First-principles data

Crystal; Symmetry; System; Functional; Remark; Result; experiment
C14 TaCo2; -; uniaxial strain ε = +3% along [11-20]; SevenNet-l3i5 (machine-learned potential); -; volume 12.8 Å³ per atom; unstrained TaCo2 (Fd-3m): volume 12.59 Å³/atom (diffraction)
tetragonal Co1 Ga1 Sc2; P4/mmm, #123; -; WC; -; volume 16.4 Å³ per atom; -
AlPO2Se2; P1; -; MACE-MPA-0 (machine-learned potential); -; wavenumber of the lowest-lying optical phonon at the Brillouin zone centre (negative if imaginary) 62.99 cm^-1; -
WMo2Se6; P-6m2; -; HSE06+D3; -; volume 20.8 Å³ per atom; -
tetragonal Cd2 Mg2 Sr1; I4/mmm, #139; -; rev-vdW-DF2; -; calculated band gap 0.00 eV; -
orthorhombic Co7 Ni5; Pmm2, #25; +3% axial strain along [001] at fixed cross-section; GGA-PBEsol; -; magnetic moment per atom 1.23 μ_B/atom; -
triclinic C6H3I2NO3; P-1, #2; -; rVV10; -; calculated lowest direct bandgap 1.451 eV; -
ThSF2; Pmmn; -; SCAN; doubtful; m_e* 2.40 m_e; -
ScNb3C2P2; P3m1; -; GGA-PBEsol; -; volume 13.6 Å³ per atom; -
cubic P; Pa-3, #205; -; r²SCAN+rVV10; -; volume 34.7 Å³ per atom; P (Cmce): volume 19.03 Å³/atom (293 K, diffraction)
triclinic C12H14MnN4O14; P-1, #2; at 1 gigapascals; r²SCAN+rVV10; -; wavenumber of the lowest-lying optical phonon at the Brillouin zone centre (negative if imaginary) 61.30 cm^-1; -
monoclinic O3 Pd1 Te1; P2_1/m, #11; +1% (001) biaxial strain; HSE; -; calculated band gap 2.13 eV; -
orthorhombic Ca1 In1 Ir1; Pnma, #62; -; r²SCAN+rVV10; -; ΔH_f -0.50 eV/atom; -
tetragonal Np1 Sn3; P4/mmm, #123; +0.5% (100) biaxial strain; DFT-LDA; -; "density of states within about 0.4 eV of the Fermi energy 1.815 states/eV per atom; max. atomic spin moment m_s 3.605 Bohr magnetons"; unstrained Np1 Sn3 (Pm-3m): ordered moment 0.28 μB (for Np)
monoclinic Cu4 Ni1 Sn1; C2, #5; -; MACE-MPA-0 (machine-learned potential); -; ΔH_f 0.01 eV/atom; -
hexagonal-diamond Ge; -; +3% shear, axes [0001] and [1-100]; r²SCANh; -; calculated band gap 0.47 eV; -
CO2; Pnma; -; HSE06+D3; -; wavenumber of the lowest-lying optical phonon at the Brillouin zone centre (negative if imaginary) 51.39 cm^-1; -
LiIr2AgO6; R3; -; MACE-MPA-0 (machine-learned potential); without LO-TO splitting; maximum zone-center phonon frequency (no LO-TO splitting) 558 cm^-1; -
BaCu2Si; R3m; -; HSE; -; volume 22.1 Å³ per atom; -
tetragonal Cs2 H4 Ni1; I4/mmm, #139; -; HSE; -; calculated band gap 2.81 eV; -
cubic Xe; Im-3m, #229; -; rVV10; -; volume 55.2 Å³ per atom; -
tetragonal Cr1 Ra1 S2; P4/nmm, #129; +3% (001) biaxial strain; DFT-LDA; -; "strain energy per atom 21.27 meV atom⁻¹; average in-plane stress (tensile positive) 4.570 GPa"; -
Ti5Pt4Au; P4/mmm; -; HSE; without LO-TO splitting; maximum zone-center phonon frequency (no LO-TO splitting) 297 cm^-1; -
orthorhombic Co1 Fe1 Ni5 Pt1; Pmm2, #25; -; PET-OMat-S (machine-learned potential); -; "shear modulus (VRH average) 90.60 GPa; E_Hill 234.9 GPa; Poisson's ratio (Voigt–Reuss–Hill average) 0.297; aggregate compressional wave velocity V_P 5.381 km s⁻¹; transverse elastic wave velocity in the polycrystal 2.894 km s⁻¹; Debye temperature Θ_D from the average sound velocity 425.2 K"; -